Calculated properties

| formula | space group | observed | method | polycrystalline longitudinal sound velocity [km/s] | polycrystalline transverse sound velocity [km/s] | Debye temperature θD calculated from elastic constants [K] |
|---|---|---|---|---|---|---|
| tetragonal Li5CaYbBi3 | I4mm | - | r²SCAN, from the elastic constants | 3.29 | 2.03 | 231 |
| PaPS | I4/mmm | - | r²SCAN, from the elastic constants | 4.92 | 2.80 | 345 |
| cubic PaCoGe | F-43m | - | r²SCAN, from the elastic constants | 4.66 | 2.35 | 287 |
| monoclinic LuCuSe2 | P21/c | - | r²SCAN+rVV10, from the elastic constants | 3.98 | 2.17 | 264 |
| hexagonal Zr3Be5Zn | P-62m | - | PBEsol, from the elastic constants | 6.93 | 4.23 | 576 |
| trigonal NaLaAu2Ge2 | P-3m1 | - | PBE, from the elastic constants | 3.46 | 1.93 | 226 |
| monoclinic Mg8O7(OH)2 | C2/m | - | r²SCAN+rVV10, from the elastic constants | 9.02 | 5.41 | 857 |
| HfNiBe | Pnma | - | r²SCAN, from the elastic constants | 4.91 | 2.63 | 368 |
| rhombohedral CsICl2 | R-3m | - | r²SCAN+rVV10, from the elastic constants | 2.62 | 1.47 | 148 |
| monoclinic RhIrO4 | P21/c | - | r²SCAN, from the elastic constants | 6.66 | 3.34 | 496 |
| CsRh4Zn2P2 | P4/mmm | - | r²SCAN, from the elastic constants | 4.24 | 2.47 | 298 |
| NaLiSb2O4 | P-1 | - | r²SCAN, from the elastic constants | 3.07 | 1.92 | 245 |
| Heusler Co2MnGa | Fm-3m | Debye temperature 360 K (L21 full Heusler, single crystal, calorimetric, specific heat) | PBE, from the elastic constants | 5.98 | 3.16 | 450 |
| triclinic LiAgB2O4 | P1 | - | r²SCAN+rVV10, from the elastic constants | 5.02 | 2.64 | 336 |
| K2W3Mo3Se6 | P-6 | - | r²SCAN, from the elastic constants | 3.02 | 1.72 | 170 |
| Li2MgGeO4 | Pc | - | r²SCAN, from the elastic constants | 6.62 | 3.70 | 554 |
| tetragonal CuGaSiSe4 | I-4 | - | r²SCAN+rVV10, from the elastic constants | 4.29 | 2.49 | 289 |
| rhombohedral RhF6 | R-3 | - | r²SCAN, from the elastic constants | 2.06 | 1.22 | 166 |
| La2Zr2O7 pyrochlore | - | longitudinal speed of sound 6.371 km/s (polycrystal, 98.75% dense, ultrasonic reflection), transverse speed of sound 3.72 km/s (polycrystal, 98.75% dense, ultrasonic reflection) | r²SCAN, from the elastic constants | 6.93 | 3.86 | 526 |
| orthorhombic Li3BaCuSe3 | Pmma | - | r²SCAN+rVV10, from the elastic constants | 4.21 | 2.42 | 292 |
| trigonal NaThAu2Ge2 | P-3m1 | - | PBE, from the elastic constants | 2.79 | 1.67 | 188 |